DFT results

HSE06@PBE predicts that SrPbZr2O6 (space group I-42m) has a theoretical smallest valence-to-conduction band gap at the same k-point of 4.644 eV.
PBEsol gives cubic Na2Cd3Te4 (sodium cadmium telluride) (space group P-43m) (at 1 GPa) (remark: doubtful) a mean clamped-ion dielectric constant of 7.418.
GW (G0W0 from PBE) gives monoclinic Mo4S5Se3 (space group Pm) ((001) in-plane biaxial strain of -2.4%) a theoretical band-gap energy of 1.13 eV.
WC gives monoclinic TaNbS5 (tantalum niobium sulfide) (space group Pm) a density of states within about 0.2 eV of the Fermi energy of 0.577 states/eV per atom.
PBE+D3(BJ) gives monoclinic InSbSe3 (space group C2/m) an average Se-site bond length (first coordination sphere) of 2.843 Å.
LDA predicts that trigonal In2PAs (space group P3m1) (remark: doubtful: the k-mesh, or the interpolation on it, may be too coarse) has a longitudinal sound velocity v_l (polycrystalline) of 4.261 km/s, a transverse elastic wave velocity in the polycrystal of 2.177 km/s and a Debye temperature (elastic) of 245.0 K.
PBEsol predicts that BaSrTi2O6 (space group Fm-3m) (-3% uniaxial strain along [111]) has a mean atomic volume of 12.0 Å^3/atom.
PBE gives cubic palladium monosilicide (PdSi) (space group Pm-3m) a mean atomic volume of 14.4 Å^3/atom. Experiment gives PdSi (Pnma) a volume of 14.51 Å³/atom (diffraction).
PBE gives TiO2 (space group P3221) a Hill-averaged shear modulus G_H of 14.80 GPa, an isotropic Young's modulus in the Voigt–Reuss–Hill (VRH) scheme of 41.64 GPa, a second-order elastic constant C11 of 96.68 GPa, a second-order elastic constant C12 of 56.71 GPa and a second-order elastic constant C13 of 65.61 GPa. Measurements on TiO2 (rutile, P42/mnm) find a shear modulus of 108.1 GPa and a Young's modulus of 284.2 GPa (polycrystal, 298 K).
PBE predicts that monoclinic Cu2PbO2 (copper lead oxide) (space group C2/c) ((010) in-plane biaxial strain of -1.5%) has a mean atomic volume of 15.6 Å^3/atom. In experiments on unstrained Cu2PbO2 (C2/c), the volume is 15.08 Å³/atom (diffraction).
MACE-MPA-0 (machine-learned potential) gives hexagonal Sm-Nd compound SmNd (space group P6_3/mmc) a mean atomic volume of 34.8 Å^3/atom.
GW (G0W0 from PBE) predicts that rock-salt ZnO (space group Fm-3m) (+3% biaxial strain in the (001) plane) has a theoretical smallest valence-to-conduction band gap at the same k-point of 2.628 eV. In experiments on unstrained ZnO (wurtzite, P63mc), the band gap is 3.2 eV.
PET-OMat-S (machine-learned potential) gives NiPd (space group P-6m2) a Hill-averaged shear modulus G_H of 55.28 GPa, an isotropic Young's modulus in the Voigt–Reuss–Hill (VRH) scheme of 150.3 GPa, a second-order elastic constant C11 of 259.1 GPa, a second-order elastic constant C12 of 142.5 GPa, a second-order elastic constant C13 of 130.4 GPa and a second-order elastic constant C33 of 286.1 GPa.
MACE-MPA-0 (machine-learned potential) gives hexagonal Li-Zn compound LiZn7 (space group P-6m2) a second-order elastic constant C44 of 24.51 GPa, a VRH Poisson's ratio of 0.361, a longitudinal sound velocity v_l (polycrystalline) of 3.516 km/s, a transverse elastic wave velocity in the polycrystal of 1.638 km/s and a Debye temperature (elastic) of 224.2 K.
PBEsol predicts that tetragonal perovskite barium titanium oxide (-2.4% strain applied along the [110] axis) has a strain energy per atom of 6.540 meV atom⁻¹ and a uniaxial tensile stress (negative in compression) of -6.715 GPa.
optB88-vdW predicts that cubic Mg-Ag-Zn-Sn compound MgAgZnSn (space group F-43m) (remark: doubtful: it includes the strain energy of another functional's geometry) has a formation energy of 0.02 eV atom⁻¹.
PBEsol gives monoclinic lithium vanadium disulfide (LiVS2) (space group C2/m) a density of states within about 0.4 eV of the Fermi energy of 0.557 states/eV per atom and a maximum atom-resolved spin moment of 1.040 μ_B.
r2SCAN gives tetragonal ScInN2 (scandium indium nitride) (space group P4/nmm) an orientationally averaged effective hole mass (harmonic average) of 0.512 mₑ.
PBEsol gives orthorhombic MnPtTe2 (manganese platinum telluride) (space group Imm2) ((001) in-plane biaxial strain of +2.4%) a mean atomic volume of 21.6 Å^3/atom.
PBE gives monoclinic CaAl2C2 (calcium aluminum carbide) (space group P2/m) a min. optical phonon freq. at Γ (imag. as negative) of 157.8 cm⁻¹.
PBEsol gives tetragonal lanthanum copper oxytelluride (LaCuOTe) (space group P4/nmm) a theoretical smallest valence-to-conduction band gap at the same k-point of 1.092 eV. Measurements on it find a band gap of 2.4 eV (powder, optical measurement).
PBEsol gives SnPbO3 (space group Amm2) (-3.6% biaxial strain in the (001) plane) an orientationally averaged effective hole mass (harmonic average) of 0.720 mₑ, a strain energy per atom of 34.27 meV atom⁻¹ and a half-trace of the in-plane stress tensor (compression negative) of -11.35 GPa.
PBE+U gives EuSiAs (space group Pnma) a cell parameter a of 8.063 Å, a unit-cell edge length b of 7.510 Å and a unit cell dimension c of 10.51 Å.
PBEsol predicts that a 2D form of WMoSe3Te (remark: doubtful) has an electron affinity of 3.97 eV.
GW (G0W0 from LDA) gives HfO2 (space group P42/nmc) (-3.6% biaxial strain in the (001) plane, other dimensions held) a theoretical smallest valence-to-conduction band gap at the same k-point of 6.561 eV. When unstrained HfO2 (monoclinic, P21/c) is measured, the smallest direct gap is 5.61 eV (powder, 300 K, diffuse reflectance).
EAM (force field) predicts that trigonal Co-Ni-Cu compound CoNiCu (space group P3m1) (-1% strain applied along the [1-100] axis) has a strain energy per atom of 0.692 meV atom⁻¹ and a uniaxial tensile stress (negative in compression) of -1.975 GPa.
SevenNet-l3i5 (machine-learned potential) predicts that trigonal BaIn2Si2O8 (space group P-3) has a formation energy of -2.36 eV atom⁻¹.
PBEsol predicts that a 2D form of PbTiCl3I3 (isotropic in-plane strain of +0.8%) has an electron affinity of 5.08 eV.
r2SCAN gives orthorhombic Ti2HfMoSi4 (titanium hafnium molybdenum silicide) (space group Pmm2) a formation energy of -0.38 eV atom⁻¹.
PBE predicts that tetragonal GdRuNiSi2 (gadolinium ruthenium nickel silicide) (space group I-4m2) (+1.5% strain applied along the [001] axis) has a mean atomic volume of 16.1 Å^3/atom.
WC predicts that cubic tetramanganese nitride (Mn4N) (space group Pm-3m) (remark: doubtful) has a density of states within about 0.2 eV of the Fermi energy of 0.958 states/eV per atom, a spin polarisation near the Fermi level of 60.04 % and a maximum atom-resolved spin moment of 2.815 μ_B. In experiments on Mn4N (Pm-3m), the ordered moment is 3.53 μB (antiperovskite, powder, for Mn, 300 K, corner site Mn(I), neutron diffraction).
r2SCAN+rVV10 predicts that monoclinic Mo2S3Se (space group P2_1/m) (remark: doubtful: it includes the strain energy of another functional's geometry) has a formation energy of -0.97 eV atom⁻¹.